Simulation summary

zinc-blende boron phosphide (F-43m) by GGA-PBEsol => calculated energy band gap 1.1 eV [lab value: band gap = 2.1 eV (zincblende, 300 K)]
ordered Ga0.5Al0.5N (P3m1) by GGA-PBEsol => calculated energy band gap 2.8 eV
tetragonal yttrium dicarbide (I4/mmm), sheared by +1.5% between the [001] and [100] axes by r²SCAN => calculated energy band gap 0.0 eV [lab value: unstrained YC2 (I4/mmm): band gap = 0 eV (a metal, no gap)]
LaAl2Ge2 (P-3m1) by r²SCAN => calculated energy band gap 0.0 eV [lab value: band gap = 0 eV (a metal, no gap)]
B2 YZn (Pm-3m), (001) biaxial strain, ε = -1% by r²SCAN => calculated energy band gap 0.0 eV [lab value: unstrained YZn (Pm-3m): band gap = 0 eV (a metal, no gap)]
beta-silver(I) iodide by PBE0 => calculated energy band gap 2.7 eV [lab value: band gap = 2.8 eV (wurtzite, 300 K)]
rock-salt quicklime (Fm-3m), +1.6% strain along [111], no Poisson relaxation by GGA-PBEsol => calculated energy band gap 3.5 eV [lab value: unstrained CaO (rocksalt, Fm-3m): band gap = 6.9 eV]
tetragonal GeS2 (I-42d) by GGA-PBEsol => calculated energy band gap 2.4 eV [lab value: GeS2 (amorphous): optical gap = 3.07 eV (298 K, Tauc gap)]
chalcopyrite copper indium sulfide (I-42d) by r²SCAN => calculated energy band gap 0.4 eV [lab value: band gap = 1.53 eV (chalcopyrite)]
ordered Ta0.5Nb0.5Ag (P4/mmm), fixed TaNbRu2 cell by rev-vdW-DF2 => calculated energy band gap 0.0 eV
NaLi2Sb (Fm-3m) by HSEsol => calculated energy band gap 1.3 eV
WTaC (R3m) by GGA-PBE => calculated energy band gap 0.0 eV
Ca2PI (R-3m) by HSE06@PBE => calculated energy band gap 2.4 eV
rock-salt cesium chloride (Fm-3m) by HSE06@PBE => calculated energy band gap 6.3 eV [lab value: CsCl (Pm-3m): band gap = 8.3 eV]
3C-silicon carbide (F-43m), (110) biaxial strain, ε = +2% by HSE06@PBE => calculated energy band gap 2.1 eV [lab value: unstrained SiC (β (cubic, 3C), F-43m): band gap = 2.3 eV]
AlB2P2As (I-4m2), uniaxial strain ε = +0.5% along [001] by HSE06@PBE => calculated energy band gap 1.2 eV
wurtzite indium(III) phosphide (P63mc) by HSE => calculated energy band gap 1.6 eV [lab value: InP (P63mc): band gap = 1.42 eV (nanostructure, 300 K, photoluminescence)]
β-magnesium silicide by HSE03 => calculated energy band gap 0.5 eV [lab value: band gap = 0.78 eV (optical indirect gap)]
ordered Cd0.5Zn0.5S (P3m1) by GW (G₀W₀@PBE) => calculated energy band gap 2.4 eV
TiMoC (P3m1) by r²SCAN => calculated energy band gap 0.0 eV
wurtzite indium(III) nitride, under an applied pressure of 4.5 GPa by GGA-PBE => calculated energy band gap 0.0 eV [lab value: InN (P63mc) at ambient pressure: band gap = 0.7 eV (photoluminescence)]
ordered Cd0.5Hg0.5Se (P-4m2) by HSE => calculated energy band gap 0.3 eV
ScGaN2 (P3m1) by GGA-PBEsol => calculated energy band gap 2.4 eV
δ-AuSn (P63/mmc), at 4 GPa by PW91 => calculated energy band gap 0.0 eV [lab value: AuSn (B8_1, P63/mmc) at ambient pressure: band gap = 0 eV (a metal, no gap)]